First-principles data

1. SCl3 [C2/m]: r2SCAN+D4 atomic volume 26.7 Å^3/atom
2. W3Si6C6N14 [P-62m]: r2SCAN+rVV10 density 5.76 g cm⁻³, formation energy with respect to competing phases 82 meV per atom, atomisation energy per atom 6.54 eV/atom
3. Rb3PdH3 [P4/mbm]: hybrid DFT (HSE06) formation energy -0.26 eV/atom
4. monoclinic Na<sub>2</sub>TiO<sub>3</sub> [C2/m, monoclinic]: DFT (r2SCAN) density 3.60 g cm⁻³, formation energy with respect to competing phases 6 meV per atom, atomisation energy per atom 5.22 eV/atom; vs lab value: Na2TiO3 (phase not stated): density 3.19 g/cm³
5. cubic beryllium difluoride [I-43m, cubic]: DFT (PBE) magnetization M 0.00 Bohr magnetons per atom
6. monoclinic Co<sub>5</sub>Ru<sub>3</sub>P<sub>4</sub> [Pm, monoclinic]: r2SCAN+rVV10 density 8.85 g cm⁻³, formation energy with respect to competing phases 10 meV per atom, atomisation energy per atom 5.42 eV/atom, DOS at E<sub>F</sub> 0.47 per eV per atom
7. Ba2CoH5 [I4mm], no spin: DFT (r2SCAN) formation energy -0.50 eV/atom
8. rhombohedral BiGaF<sub>6</sub> [R-3, rhombohedral]: DFT (r2SCAN) density 7.25 g cm⁻³, formation energy with respect to competing phases 105 meV per atom, atomisation energy per atom 3.95 eV/atom
9. CsRb2Bi [Fm-3m]: hybrid DFT (HSE06) computed direct band gap 1.02 eV
10. Zr2CAs [R-3m]: DFT (r2SCAN) atomic volume 16.4 Å^3/atom
11. NaVSiO5 [C2/c], compare: mixture: DFT (PBEsol) PBEsol equilibrium volume 10.69 Å^3/atom, PBEsol formation enthalpy ΔH<sub>f</sub> at 0 K -2.451 eV/atom
12. rhombohedral ferric fluoride [R3, rhombohedral]: r2SCAN+U atomic volume 12.3 Å^3/atom; vs lab value: FeF3 (R-3c): volume 12.98 Å³/atom (diffraction)
13. PaAsTe [I4/mmm]: r2SCAN+rVV10 atomic volume 25.1 Å^3/atom
14. rhombohedral LiFe<sub>2</sub>VO<sub>6</sub> [R3, rhombohedral]: r2SCAN+U formation energy -2.00 eV/atom
15. tetragonal LuIrBe [I4<sub>1</sub>md, tetragonal]: DFT (r2SCAN) density 12.47 g cm⁻³, formation energy with respect to competing phases 48 meV per atom, atomisation energy per atom 5.80 eV/atom, DOS at E<sub>F</sub> 0.39 per eV per atom
16. OsSBr7 [P1], transition: Néel: r2SCAN linear response linear-response Curie–Weiss temperature Θ<sub>CW</sub> -156 K, magnon bandwidth from linear-response theory 32 meV, magnon velocity from linear response 21.5 km s⁻¹
17. KAsTe2 [C2/c]: DFT (r2SCAN) magnetization M 0.00 Bohr magnetons per atom
18. tetragonal Li<sub>2</sub>SrCaH<sub>6</sub> [P4/mmm, tetragonal]: hybrid DFT (HSE06) computed direct band gap 3.74 eV
19. tetragonal Zr<sub>2</sub>Nb<sub>5</sub>Ga [P4/mmm, tetragonal]: DFT (PBE) formation energy -0.13 eV/atom
20. KCaInSb2 [I-4m2]: HSEsol magnetization M 0.00 Bohr magnetons per atom
21. monoclinic AgS<sub>4</sub> [C2, monoclinic]: DFT (PBE) computed VBM–CBM gap 1.46 eV
22. monoclinic MoTcCl<sub>7</sub> [P2<sub>1</sub>/c, monoclinic]: r2SCAN+U+rVV10 maximum local moment m<sub>max</sub> 2.10 μ_B, magnetisation μ<sub>0M</sub> 0.00 T
23. MnVO3 [Pna21]: r2SCAN+U maximum local moment m<sub>max</sub> 4.14 μ_B, magnetisation μ<sub>0M</sub> 0.00 T, E(lowest non-FM order) − E(FM) -10 meV per magnetic atom
24. NiSe [P4/nmm]: r2SCAN+rVV10 formation energy -0.26 eV/atom; vs lab value: NiSe (phase not stated): formation enthalpy -14.7 kcal/mol (precipitated)
25. BaCu2Sb2 [P4/nmm]: DFT (r2SCAN) computed VBM–CBM gap 0.00 eV
26. monoclinic Cs<sub>4</sub>PtCN<sub>2</sub> [C2/m, monoclinic]: DFT (r2SCAN) magnetization M 0.00 Bohr magnetons per atom
27. matlockite-type calcium chlorofluoride: r2SCANh atomic volume 17.1 Å^3/atom; vs lab value: volume 17.23 Å³/atom (diffraction)
28. rhombohedral NaInS<sub>2</sub> [R-3m, rhombohedral]: DFT (r2SCAN) density 3.99 g cm⁻³, formation energy with respect to competing phases -72 meV per atom, atomisation energy per atom 3.45 eV/atom
29. MnPtRh2Se6 [R-3]: r2SCAN+rVV10 maximum local moment m<sub>max</sub> 4.14 μ_B, magnetisation μ<sub>0M</sub> 0.00 T, E(lowest non-FM order) − E(FM) -38 meV per magnetic atom
30. Mg2TaN3 [C2/c]: hybrid DFT (HSE06) formation energy -1.18 eV/atom
31. CsZnFeTe3 [Ama2]: r2SCAN+rVV10 maximum local moment m<sub>max</sub> 3.28 μ_B, magnetisation μ<sub>0M</sub> 0.00 T, E(lowest non-FM order) − E(FM) -382 meV per magnetic atom
32. tetragonal dilithium selenide [P4/nmm, tetragonal]: HSEsol computed direct band gap 3.93 eV, density 3.12 g cm⁻³, formation energy with respect to competing phases 68 meV per atom; vs lab value: Li2Se (fluorite, Fm-3m): density 2.83 g/cm³ (X-ray)